InHg (space group #166) was studied in r2SCAN+SOC, where its D(E) averaged from about 0.2 eV below to about 0.2 eV above EF equals 0.418 states/eV per atom and its average Fermi velocity equals 12.67 10⁵ m/s.

Within LDA, AuHf2 (space group #139) (+0.75% equibiaxial strain in (001)) is found to have a D(E) averaged from about 0.2 eV below to about 0.2 eV above EF of 0.380 states/eV per atom and an average Fermi velocity of 4.772 10⁵ m/s.

CrTaP8 (space group #5) (-1% equibiaxial strain in (001)) was studied in r²SCAN, where its D(E) averaged from about 0.2 eV below to about 0.2 eV above EF equals 0.237 states/eV per atom.

In3Pt2Zn (space group #160) was studied in WC, where its D(E) averaged from about 0.2 eV below to about 0.2 eV above EF equals 0.409 states/eV per atom.

Hf2CN (space group #164) was studied in PBE, where its D(E) averaged from about 0.2 eV below to about 0.2 eV above EF equals 0.294 states/eV per atom and its average Fermi velocity equals 5.419 10⁵ m/s.

BiTiSr2O6 (space group #123) was studied in PBE (remark: doubtful), where its D(E) averaged from about 0.2 eV below to about 0.2 eV above EF equals 0.063 states/eV per atom.

Nb4C3 (space group #160) was studied in PBEsol, where its D(E) averaged from about 0.2 eV below to about 0.2 eV above EF equals 0.437 states/eV per atom.

L10 PtCo was studied in r²SCAN, where its D(E) averaged from about 0.2 eV below to about 0.2 eV above EF equals 0.757 states/eV per atom, its average Fermi velocity equals 4.563 10⁵ m/s, its spin polarization near the Fermi level equals -60.72 % and its max. atomic spin moment ms equals 2.202 Bohr magnetons. Measurements on it find an ordered moment of 1.7 μB (for Co, on a powder).

Ge2As2O5 (space group #164) was studied in r²SCAN (remark: doubtful), where its D(E) averaged from about 0.2 eV below to about 0.2 eV above EF equals 0.050 states/eV per atom.

Within r2SCAN+rVV10, In3Au3Co2 (space group #156) (+1.5% uniaxial deformation along [0001]) is found to have a D(E) averaged from about 0.2 eV below to about 0.2 eV above EF of 0.502 states/eV per atom, a spin polarization near the Fermi level of -22.31 % and a max. atomic spin moment ms of 2.045 Bohr magnetons.

Within PBE, PbAlO2 (space group #194) is found to have a D(E) averaged from about 0.2 eV below to about 0.2 eV above EF of 0.261 states/eV per atom.

GaInSb2 (space group #166) was studied in PBEsol, where its D(E) averaged from about 0.2 eV below to about 0.2 eV above EF equals 0.569 states/eV per atom, its average Fermi velocity equals 9.116 10⁵ m/s, its G_VRH equals 15.89 GPa, its E_Hill equals 43.81 GPa, its elastic stiffness constant C11 equals 81.47 GPa and its elastic stiffness constant C12 equals 40.90 GPa.

In4Li5 (space group #164) was studied in r²SCAN, where its D(E) averaged from about 0.2 eV below to about 0.2 eV above EF equals 0.156 states/eV per atom.

Tl2Hf3Mg3 (space group #38) was studied in PBE, where its D(E) averaged from about 0.2 eV below to about 0.2 eV above EF equals 0.605 states/eV per atom.

Within r²SCAN, WTa2Ge6 (space group #21) is found to have a D(E) averaged from about 0.2 eV below to about 0.2 eV above EF of 0.271 states/eV per atom.

SiGe (space group #194) was studied in GFN1-xTB (tight binding), where its D(E) averaged from about 0.2 eV below to about 0.2 eV above EF equals 0.494 states/eV per atom, its average Fermi velocity equals 6.309 10⁵ m/s and its energy difference ΔE with respect to the Pmma phase equals 381.8 meV atom⁻¹.

Within rSCAN, IrWO5 (space group Amm2) (+0.8% biaxial strain in the (001) plane) is found to have a D(E) averaged from about 0.2 eV below to about 0.2 eV above EF of 0.249 states/eV per atom, a strain energy of 3.058 meV atom⁻¹ and an average in-plane stress (σxx + σyy)/2 (tensile > 0) of 4.864 GPa.

Within rVV10, TiMgSnTe4 (space group #160) is found to have a D(E) averaged from about 0.2 eV below to about 0.2 eV above EF of 0.498 states/eV per atom, a spin polarization near the Fermi level of 55.33 % and a max. atomic spin moment ms of 0.366 Bohr magnetons.

fluorite-type NiSi2 (+2% uniaxial deformation along [111]) was studied in SCAN, where its D(E) averaged from about 0.2 eV below to about 0.2 eV above EF equals 0.277 states/eV per atom, its average Fermi velocity equals 6.455 10⁵ m/s, its strain energy equals 2.209 meV atom⁻¹ and its σ (uniaxial, tension positive) equals 3.051 GPa.

NbC2 (space group #191) (at the lattice parameters of NbB2) was studied in r²SCAN, where its D(E) averaged from about 0.2 eV below to about 0.2 eV above EF equals 0.501 states/eV per atom and its average Fermi velocity equals 7.769 10⁵ m/s.

Within PBE, Al2Cu2Pd2Au3 (space group #156) (uniaxial strain ∥ [0001]: +1.5%, transverse dimensions constant) is found to have a D(E) averaged from about 0.2 eV below to about 0.2 eV above EF of 0.344 states/eV per atom.

Within r²SCAN, B2 RuZr is found to have a D(E) averaged from about 0.2 eV below to about 0.2 eV above EF of 0.253 states/eV per atom and an average Fermi velocity of 6.780 10⁵ m/s.

GaCdGeH (space group #156) was studied in PBEsol, where its D(E) averaged from about 0.2 eV below to about 0.2 eV above EF equals 0.252 states/eV per atom and its average Fermi velocity equals 9.323 10⁵ m/s.

Within PW91, a two-dimensional crystal of SnZrSe4 (+2.4% equibiaxial in-plane strain) is found to have a D(E) averaged from about 0.2 eV below to about 0.2 eV above EF of 0.205 states/eV per atom.

Within PBE, Ti3Ag (space group Pm-3m) (-1% biaxial strain in the (001) plane) is found to have a D(E) averaged from about 0.2 eV below to about 0.2 eV above EF of 1.698 states/eV per atom, an average Fermi velocity of 1.641 10⁵ m/s, a spin polarization near the Fermi level of -13.68 %, a max. atomic spin moment ms of 0.222 Bohr magnetons, a strain energy of 1.384 meV atom⁻¹ and an average in-plane stress (σxx + σyy)/2 (tensile > 0) of -1.183 GPa.

ReSSe (space group #164) (-1% equibiaxial strain in (0001)) was studied in PBE+D3(BJ), where its D(E) averaged from about 0.2 eV below to about 0.2 eV above EF equals 0.628 states/eV per atom and its average in-plane stress (σxx + σyy)/2 (tensile > 0) equals -1.238 GPa.

Cu3Pt (space group #221) was studied in SCAN, where its D(E) averaged from about 0.2 eV below to about 0.2 eV above EF equals 0.444 states/eV per atom.

CuCo (space group #221) was studied in AM05, where its D(E) averaged from about 0.2 eV below to about 0.2 eV above EF equals 0.840 states/eV per atom, its average Fermi velocity equals 3.219 10⁵ m/s, its spin polarization near the Fermi level equals -70.01 % and its max. atomic spin moment ms equals 1.436 Bohr magnetons.

A two-dimensional crystal of Mo2TiSe6 (at the lattice parameters of TiMo2S6) was studied in PBE, where its D(E) averaged from about 0.2 eV below to about 0.2 eV above EF equals 0.374 states/eV per atom.

NbTaS2Se2 (space group #187) was studied in optB88-vdW, where its D(E) averaged from about 0.2 eV below to about 0.2 eV above EF equals 0.887 states/eV per atom.

V3Zn (space group Pmm2) was studied in vdW-DF-cx, where its D(E) averaged from about 0.2 eV below to about 0.2 eV above EF equals 1.192 states/eV per atom.

BiCrSrPbSe6 (space group #216) was studied in PBE, where its D(E) averaged from about 0.2 eV below to about 0.2 eV above EF equals 0.829 states/eV per atom, its spin polarization near the Fermi level equals 44.12 % and its max. atomic spin moment ms equals 2.575 Bohr magnetons.